Calculated properties

[PBE] NbTiCSi (P4/mmm): V/N = 13.7 Å³ per atom
[RPBE] cubic perovskite lead zirconate: V/N = 15.0 Å³ per atom [expt.: PbZrO3 (Pbam): volume = 14.25 Å³/atom (300 K, diffraction)]
[PET-OMat-S (machine-learned potential)] ordered Hf₀.₄Zr₀.₆N (I4/mmm): V/N = 11.9 Å³ per atom
[revPBE] Ba1 S3 Ta1 (P6₃/mmc): V/N = 24.6 Å³ per atom [expt.: volume = 23.31 Å³/atom (diffraction)]
[rigid-ion Morse (force field)] tetragonal perovskite barium titanate, +2% biaxial strain in the (001) plane (remark: doubtful): V/N = 13.1 Å³ per atom [expt.: unstrained BaTiO3 (P4mm): volume = 12.81 Å³/atom (298 K, diffraction)]
[rev-vdW-DF2] C1 Ge1 Pb1 Sn1 (P3m1): V/N = 24.0 Å³ per atom
[MACE-MPA-0 (machine-learned potential)] TiSiC2 (P3m1): V/N = 11.7 Å³ per atom
[optB86b-vdW] hexagonal close-packed ruthenium, +2.25% biaxial strain in the (0001) plane: V/N = 13.9 Å³ per atom [expt.: unstrained Ru (P63/mmc): volume = 13.57 Å³/atom (diffraction)]
[PET-OMat-S (machine-learned potential)] SrAl2HfO6 (P4/mmm), at 2 GPa: V/N = 10.1 Å³ per atom
[PBEsol] Al1 Fe1 La2 O6 (R3̄), -1% biaxial strain in the (0001) plane: V/N = 10.7 Å³ per atom
[PET-OMAD-S (machine-learned potential)] Ge1 Sn5 (F222), -3% biaxial strain in the (001) plane: V/N = 24.7 Å³ per atom
[PBE+D3(BJ)] Pt1 S2 Se8 Sn4 (P3̄m1), at 6 GPa: V/N = 21.1 Å³ per atom
[PET-OMat-S (machine-learned potential)] Al2 Si2 Sr1 (P3̄m1): V/N = 22.9 Å³ per atom
[PBEsol] MnFePdNi5 (P4/mmm), -0.75% biaxial strain in the (001) plane: V/N = 11.3 Å³ per atom
[PET-MAD-S 1.6 (machine-learned potential)] Al1 Ge2 V1 (R3m): V/N = 18.8 Å³ per atom
[PBEsol] C3 Ge3 Si5 Zr1 (Pm): V/N = 15.3 Å³ per atom
[rev-vdW-DF2] Ge4SSe3 (Pm), -1.5% uniaxial strain along [010]: V/N = 22.8 Å³ per atom
[PET-OMat-S+D3(BJ) (machine-learned potential)] Al6 As6 Ga1 Sb1 (R3m), -0.5% biaxial strain in the (0001) plane: V/N = 23.5 Å³ per atom
[PBE] body-centered cubic tantalum, at 2 GPa: V/N = 18.1 Å³ per atom [expt.: Ta (Im-3m) at ambient pressure: volume = 18.01 Å³/atom (diffraction)]
[PBEsol] ordered Ge₀.₂Si₀.₈C (R3m): V/N = 10.6 Å³ per atom
[PET-OMat-S (machine-learned potential)] Pb2 S1 Se2 Sn1 (Immm), +1.5% uniaxial strain along [100]: V/N = 28.5 Å³ per atom
[RPBE] Co (Fm-3m): V/N = 11.2 Å³ per atom [expt.: volume = 11.13 Å³/atom (291 K, diffraction)]
[WC] As3 Ga2 In2 Sb1 (R3m), +0.75% uniaxial strain along [0001]: V/N = 27.6 Å³ per atom
[PBEsol] Al2 Co1 Cu1 (P4/mmm): V/N = 12.1 Å³ per atom
[PBE] Ti2NbRu4Al (R-3m), +0.8% biaxial strain in the (11-20) plane: V/N = 14.9 Å³ per atom
[MACE-MPA-0 (machine-learned potential)] Hf1 O8 Ti2 Zr1 (Amm2): V/N = 10.9 Å³ per atom
[PBE] Mg1 Si2 (P3̄m1): V/N = 19.4 Å³ per atom
[PBEsol] SnCdSeTe (Pmm2): V/N = 27.7 Å³ per atom
[PBEsol] ordered CdTe₀.₅Se₀.₅ (P4̄m2), -3.6% biaxial strain in the (110) plane: V/N = 30.3 Å³ per atom
[r2SCAN] ordered Sn₀.₅Si₀.₅O₂ (Pc), +1% biaxial strain in the (001) plane: V/N = 15.9 Å³ per atom
[PBEsol] C1 N2 Ti3 (P3̄m1), +1.6% biaxial strain in the (0001) plane: V/N = 9.7 Å³ per atom
[PET-OMat-S (machine-learned potential)] Al6 Au4 Rb1 (P6̄m2): V/N = 19.2 Å³ per atom